Within r2SCAN, Cu3 Li3 Mn7 P7 [Cm, monoclinic] is found to have a volume of 15.8 Å³ per atom.

K1 Sb1 Sn1 [P63mc, hexagonal] was studied in PBE, where its volume equals 37.9 Å³ per atom. As measured, K1 Sb1 Sn1 (P63mc) has a volume of 35.89 Å³/atom (diffraction).

O4 Pb1 Ta1 [P-1, triclinic] was studied in r2SCAN+rVV10, where its volume equals 13.3 Å³ per atom.

Na2MgZnP2 [P-4m2] was studied in HSEsol, where its volume equals 19.5 Å³ per atom.

Mn1 O6 P2 [C2, monoclinic] was studied in PBE, where its volume equals 22.8 Å³ per atom. As measured, Mn1 O6 P2 (C2/c) has a volume of 12.59 Å³/atom (diffraction).

Within r2SCAN+D4, C5H2N3Cl [P1, triclinic] is found to have a volume of 12.9 Å³ per atom.

Within PBE, half-Heusler LiMgBi [F-43m] is found to have a volume of 26.5 Å³ per atom.

Within PBE, Ca1 Li2 O4 Si1 [I-42m, tetragonal] is found to have a volume of 10.6 Å³ per atom. When it is measured, the volume is 10.33 Å³/atom (diffraction).

H2 O3 Sn1 [Cm, monoclinic] was studied in r2SCAN+rVV10, where its volume equals 10.5 Å³ per atom.

Within r2SCAN+U, Co1 F4 K1 [C2/m, monoclinic] is found to have a volume of 15.4 Å³ per atom.

Cs2 Se5 [P212121, orthorhombic] (spin-restricted) was studied in r2SCAN+rVV10, where its volume equals 37.0 Å³ per atom.

Pt1 S4 Yb2 [Cmmm, orthorhombic] was studied in r2SCAN, where its volume equals 22.8 Å³ per atom.

Within r2SCAN, Ba2 Ce2 Mg2 N5 [P-3m1, trigonal] is found to have a volume of 16.9 Å³ per atom.

Within r2SCAN+U, Ba1 Mn1 O6 Tc2 [R3, rhombohedral] is found to have a volume of 12.3 Å³ per atom.

Within PBE, La1 O4 Sc1 Sr1 [Aem2, orthorhombic] (spin-restricted) is found to have a volume of 15.0 Å³ per atom.

Na2CuFeO4 [P-1] was studied in r2SCAN+U, where its volume equals 10.7 Å³ per atom.